DFT results

Compound; Symmetry; Functional; Remark; Result; experiment
Ga2Ir3Zn; P-3m1; r2SCAN meta-GGA; -; formation energy -0.44 eV/atom; -
Ag2Al2Ti; Cmmm; r2SCAN meta-GGA; -; volume 16.3 Å³/atom; -
PtSi2(101) slab; Cmce; r2SCAN meta-GGA; -; surface energy 0.85 J/m2; -
Sc2S3; P-1; r2SCAN meta-GGA; -; calculated band gap 1.66 eV; Sc2S3 (Fddd): optical gap 2.53 eV (at an unstated temperature, by diffuse reflectance, on a powder)
BeC3Si2; P6_3/mmc; DD-r2SCANH; -; excess of the least direct gap over the band gap by DD-r2SCANH 1.26 eV; -
D011 nickel trialuminide; -; RPBE; on (011); "potential of zero charge in RPBE -0.41 V; double layer's capacitance in RPBE 21.2 μF/cm²"; -
LuO4W; P2/c; r2SCAN+U+rVV10; -; "density 10.04 g/cm³; energy above competing phases 8 meV/atom"; -
ordered PtGe0.5Si0.5(001) slab; P2_1/m; DFT (PBEsol); -; surface energy 1.10 J/m2; -
Hf3SSi2; Pmmn; r2SCAN meta-GGA; -; formation energy -1.06 eV/atom; -
LiBa24Sb6I29; Cm; HSEsol; -; "calculated band gap with spin-orbit coupling 0.43 eV; density 4.37 g/cm³; energy above competing phases 37 meV/atom"; -
ordered In0.8Ga0.2As; Imm2; r2SCAN+rVV10; -; volume 26.9 Å³/atom; -
ordered In2Se2.5S0.5; I-4m2; HSE06 hybrid DFT; -; calculated least direct gap 1.30 eV; -